DFT results

Within DFT-LDA, B2 RuTi (Pm-3m, #221) is found to have a cell volume per atom of 13.8 A^3/atom. Measurements on RuTi (Pm-3m) find a volume of 14.47 Å³/atom (diffraction).
B1 HfN was studied in DFT (PBE), where its cell volume per atom equals 11.6 A^3/atom. In experiments on HfN (Fm-3m), the volume is 11.53 Å³/atom (diffraction).
Within MACE-MPA-0 (machine-learned potential), CaP2Ru2 (I4/mmm, #139) is found to have a cell volume per atom of 16.4 A^3/atom.
NaTl-type LiZn was studied in r2SCAN+rVV10, where its cell volume per atom equals 14.1 A^3/atom. When it is measured, the volume is 15.14 Å³/atom (diffraction).
Within DFT (PBEsol), AgCd (Pm-3m) (at 1.5 GPa) is found to have a cell volume per atom of 17.8 A^3/atom. In experiments on AgCd (Pm-3m) at ambient pressure, the volume is 18.46 Å³/atom (diffraction).
Within PET-OMat-S+D3(BJ) (machine-learned potential), CdCl2-type CdBr2 (R-3m) (+2.4% biaxial strain in the (0001) plane) is found to have a cell volume per atom of 30.0 A^3/atom.
ordered AlP0.5Sb0.5 (P-4m2, #115) (+1.5% [001] uniaxial strain) was studied in DFT-LDA, where its cell volume per atom equals 24.3 A^3/atom.
AlB2-type B2Y (P6/mmm, #191) was studied in r2SCAN meta-GGA, where its cell volume per atom equals 12.1 A^3/atom. In experiments on B2Y (P6/mmm), the volume is 11.98 Å³/atom (diffraction).
cubic F2Hg was studied in PET-OMAD-S (machine-learned potential), where its cell volume per atom equals 14.1 A^3/atom. In experiments on it, the volume is 14.17 Å³/atom (diffraction).
Within RPBE, InBPSb (P3m1) is found to have a cell volume per atom of 22.9 A^3/atom.
AgAl (I41/amd, #141) was studied in r2SCAN meta-GGA, where its cell volume per atom equals 16.5 A^3/atom. In experiments on AgAl (R-3m), the volume is 17.18 Å³/atom (diffraction).
Within PET-OMAD-S (machine-learned potential), Ge2Sr (P-3m1, #164) is found to have a cell volume per atom of 24.7 A^3/atom. In the lab, Ge2Sr (P-3m1) shows a volume of 25.11 Å³/atom (diffraction).